| Formula | Symmetry | measured | Method | Remark | Enthalpy of formation [eV/atom] |
|---|---|---|---|---|---|
| rhombohedral PdInSn | R3m, #160 | - | PET-OMat-S (machine-learned potential) | - | -0.24 |
| orthorhombic Zn2HgSSe2 | Cmc21, #36 | - | HSE | - | -0.67 |
| monoclinic C5H5ClIP | P21/m, #11 | - | HSE06+D3(BJ) | doubtful: it includes the strain energy of another functional's geometry | 0.01 |
| hexagonal ScAs | P63/mmc, #194 | ScAs (Fm-3m): formation enthalpy -268 kJ/mol (298 K, thermochemical tables) | HSE | - | -1.54 |